First-principles data

Pt$_{3}$FeV$_{2}$Ti$_{6}$N$_{3}$ (space group C2/m, #12) was studied in DFT (PBEsol) (remark: doubtful: it relaxed to a cell whose proportions differ from the given one's by over 8%), where its volume equals 13 Å³ per atom. Within DFT (PBEsol), the IrV$_{2}$WO$_{8}$ (100) surface (space group Imm2, #44) (thickness t = 9.8 Å) is found to have a magnetization M of 0.1 μ_B/atom. Within r2SCAN meta-GGA, Pt$_{4}$SeS$_{3}$O$_{16}$ (space group Imm2, #44) is found to have an average electron effective mass of 0.65 m₀. Rh substituting for Si in Hf$_{3}$Si$_{2}$ (space group P4/mbm, #127) (substitution level 1/12) was studied in r2SCAN meta-GGA, where its density of states within about 0.4 eV of the Fermi energy equals 0.657 states/eV per atom. Within MACE-MPA-0 (machine-learned potential), TaScO$_{4}$ (space group P2$_{1}$, #4) is found to have a minimum optical phonon frequency ω$_{min}$ at the Γ point (imaginary modes negative) of 105.2 1/cm. Within r2SCAN meta-GGA, NbTlNa$_{2}$O$_{4}$ (space group I$\bar{4}$2m, #121) is found to have a threshold energy for strong absorption (10 per micrometer) of 4.101 eV, a reflectance R at λ = 589 nm of 12.03 %, a refractive index at 589 nm of 2.062, an optical extinction coefficient at a wavelength of 589 nm of 0.000, a refractive index at 193 nm of 2.414 and an optical extinction coefficient at a wavelength of 193 nm of 1.177. Ag substituting for Rh in In$_{3}$PdRh$_{2}$Mg$_{3}$ (space group P$\bar{6}$2m, #189) (substitution level 1/6) was studied in DFT (PBEsol), where its density of states within about 0.4 eV of the Fermi energy equals 0.432 states/eV per atom. Within DFT (PBEsol), AlNi$_{2}$Ti$_{2}$ (space group P4/mbm, #127) is found to have a density of states within about 0.4 eV of the Fermi energy of 0.682 states/eV per atom. NbTa$_{2}$Hf$_{9}$O$_{3}$ (space group P$\bar{3}$m1, #164) was studied in r2SCAN meta-GGA (remark: doubtful: the cell and its end members may not have kept one structure), where its mixing energy relative to Hf$_{3}$NbO and Hf$_{3}$TaO in the Pm$\bar{3}$m structure equals -0.295 meV/atom. double perovskite PtZnLa$_{2}$O$_{6}$ was studied in DFT (PBEsol), where its polycrystalline transverse sound velocity equals 2.416 km/s and its Debye temperature from elastic wave velocities equals 349.6 K. IrRhCo2Al4 (space group P4/mmm) was studied in r2SCAN meta-GGA (remark: doubtful), where its magnetization M equals 0.1 μ_B/atom. A two-dimensional crystal of GaBNP (space group C2/m, #12) (N = 2 layers) was studied in HSE06+D3 (remark: doubtful: the k-points may have missed a band edge, or a crossing of bands), where its computed E$_{gap}$ equals 2.3 eV. Within DFT-LDA, the NiYP$_{2}$ (100) surface (space group I$\bar{4}$m2, #119) (thickness t = 5.7 Å) is found to have a computed E$_{gap}$ of 0.0 eV. The (11-20) surface of Zr4Sb2AsP (space group P-3m1) (5.7 Å film) was studied in DFT (PBEsol), where its density of states within about 0.2 eV of the Fermi energy equals 0.403 states/eV per atom. Experimentally, BiNa3O4 (monoclinic, P2/c) has a band gap of 2.61 eV (powder). Within r2SCAN meta-GGA, BiNa$_{3}$O$_{4}$ (space group I4/mmm, #139) is found to have a computed E$_{gap}$ of 1.2 eV. Within LAK, the ST12 Ge (100) surface (slab thickness 14.8 Å, H-passivated) (remark: doubtful: it includes the strain energy of another functional's geometry) is found to have a γ (relative to bulk and molecular H$_{2}$) of 0.248 J/m2. A cobalt-on-iron substitution (Co_Fe) in EuFe4P12 (space group Im-3, #204) (sublattice concentration 1/8) was studied in DFT (PBEsol), where its density of states within about 0.4 eV of the Fermi energy equals 0.602 states/eV per atom, its spin polarization near the Fermi level equals 44.16 %, its net spin magnetisation per cell equals 11.87 μ_B and its largest on-site spin moment equals 6.524 μ_B. A two-dimensional crystal of ilmenite-type TiSnO$_{3}$ (space group R$\bar{3}$, #148) (1 layer thick) was studied in r2SCAN+rVV10, where its cleavage energy E$_{cl}$ equals 0.3 J/m2. Within rVV10, a two-dimensional crystal of GaS$_{2}$ (space group P$\bar{1}$, #2) (1 layer thick) is found to have a computed E$_{gap}$ of 1.2 eV. the SnCsSe$_{3}$ (100) surface (space group P$\bar{1}$, #2) (thickness t = 5.9 Å) was studied in DFT (PBEsol), where its IP equals 4.8 eV. the AuLaO$_{3}$ (100) surface (space group P2$_{1}$/m, #11) (thickness t = 3.8 Å) was studied in r2SCAN+rVV10, where its surface energy per unit area equals 0.8 J/m2. Sr4YSe5 (space group I4/m) was studied in r2SCAN meta-GGA, where its density of states within about 0.4 eV of the Fermi energy equals 0.266 states/eV per atom. A (110)-oriented film of ZnRhHf$_{2}$ (~9 Å thick, outermost Rh replaced by Ir) was studied in HSE06 hybrid DFT, where its density of states within about 0.2 eV of the Fermi energy equals 0.501 states/eV per atom. The (100) surface of CoPdSi (space group P4/nmm) (3.5 Å film) was studied in r2SCAN+rVV10, where its density of states within about 0.2 eV of the Fermi energy equals 0.572 states/eV per atom, its spin polarization near the Fermi level equals -24.73 % and its largest on-site spin moment equals 1.597 μ_B. S substituting for O (site 1 of 4) in TaLa$_{2}$KO$_{6}$ (space group C2/m, #12) (substitution level 1/24) was studied in DFT (PBEsol), where its substitutional energy equals 4.1 eV. monoclinic Sr$_{2}$SiO$_{4}$ was studied in BLYP, where its computed width of the largest electronic gap close to E$_{F}$ equals 4.881 eV and its computed highest occupied to lowest unoccupied eigenvalue gap equals 4.881 eV. The (110) surface of TiCo8 (space group I4/mmm) (10.5 Å film) was studied in DFT (PBEsol), where its work function Φ equals 4.7 eV. Sc substituting for Ta in Ta2SnO6 (space group C2/c) (1 in 8) was studied in RS-DDH, where its computed width of the largest electronic gap close to E$_{F}$ equals 2.101 eV and its computed highest occupied to lowest unoccupied eigenvalue gap equals 2.101 eV. Within BLYP, the CoAgK$_{2}$H$_{6}$ (11$\bar{2}$0) surface (space group P$\bar{3}$m1, #164) (thickness t = 8.4 Å) is found to have an IP of 3.4 eV. Within AM05, BaAu4As2 (space group C2/m) is found to have a computed E$_{gap}$ of 0.0 eV. NbSeI$_{3}$ (space group C2/c, #15) was studied in DD-r2SCANH, where its computed width of the largest electronic gap close to E$_{F}$ equals 1.613 eV and its computed highest occupied to lowest unoccupied eigenvalue gap equals 1.613 eV. Sn substituting for As in CdNa$_{4}$As$_{2}$ (space group R$\bar{3}$m, #166) (substitution level 1/14) was studied in TASK, where its net spin magnetisation per cell equals 1 μ_B and its largest on-site spin moment equals 0.298 μ_B.